| crystal | symmetry | system | observed | method | remark | result |
|---|---|---|---|---|---|---|
| BrCl3Cs2I2Sn | Fmm2 | - | - | GGA-PBEsol | - | maximum phonon frequency at Γ (simulation cell) 272.4 cm-1; energy relative to the composition-weighted average of Cs2SnBr4I2 and Cs2SnCl4I2 in their I4/mmm forms 1.775 meV per atom |
| CuSb2Yb | P4/nmm | - | - | r²SCAN | - | computed band gap Eg 0.00 eV |
| LiO (11-20) | P-6m2 | t_film = 6.2 Å | - | HSE12 | - | E_vac − E_VBM 5.09 eV |
| ordered Sr4Te1.5Se1.5 | C2/m | - | - | r²SCAN | - | average distance from Te to its 6 nearest neighbors 3.274 Å; average distance from Se to its 6 nearest neighbors 3.202 Å |
| Al4NiRu3 | I4/mmm | - | - | GGA-PBEsol | - | a 4.163 Å; lattice parameter c 11.84 Å |
| As2CaNi2Y | P-3m1 | neutral calcium vacancy, simulation box of 24 atoms | - | HSE | - | DOS near EF (about ±0.4 eV) 0.359 states/eV per atom |
| In2S3 | P1 | tellurium dopant on a sulfur site (site 2 of 3), sublattice concentration 1/21 | undoped In2S3 (beta, tetragonal, I41/amd): band gap = 2.0 eV (single crystal, optical absorption) | HISS | - | computed widest gap in the density of states around EF 1.940 eV; computed occupied-unoccupied gap 1.940 eV |
| BaFPRu | P4/nmm | - | - | r²SCAN | - | DOS near EF (about ±0.2 eV) 0.245 states/eV per atom |
| CaSr8 | I4/mmm | - | - | GGA-PBEsol | - | DOS near EF (about ±0.2 eV) 1.232 states/eV per atom; polycrystalline shear modulus in the Voigt-Reuss-Hill approximation 6.47 GPa; E_VRH 16.63 GPa; C11 25.85 GPa; C12 1.55 GPa; C13 11.12 GPa |
| BaCoF6 (11-20) | R-3m | t_film = 3.6 Å | - | MACE-MPA-0 (machine-learned potential) | - | surface energy σ 0.21 J/m^2 |
| CMo4N4Ta | P3m1 | neutral nitrogen vacancy (site 3 of 4), supercell size: 40 atoms, reference: pure elements | - | r2SCAN+D3(BJ) | - | formation energy 1.39 eV |
| Au8V (001) | I4/mmm | t_film = 4.0 Å | - | HSE12s | not the ground state | computed band gap Eg 0.00 eV |
| Cu3Au-type Cu3Pd | - | tantalum dopant on a palladium site, sublattice concentration 1/8 | - | LDA (VWN) | - | DOS near EF (about ±0.4 eV) 0.430 states/eV per atom |
| ordered InP0.2As0.8 (010) | Imm2 | t_film = 10.7 Å | - | HSE03 | - | computed minimum direct energy gap 1.252 eV |
| ordered AlAs0.6Sb0.4 | Cm | - | - | GGA-PBEsol | - | polycrystalline shear modulus in the Voigt-Reuss-Hill approximation 34.27 GPa; E_VRH 87.17 GPa; Voigt-Reuss-Hill Poisson ratio ν_VRH 0.272; hardness (Vickers, empirical estimate) 5.175 GPa; aggregate compressional wave velocity VP 5.257 km/s |
| ordered CuS0.5Te0.5 | P4mm | two-dimensional (2D) nanosheet, 1-layer-thick film | - | r2SCAN+D3(BJ) | - | ΔEf -0.01 eV atom⁻¹ |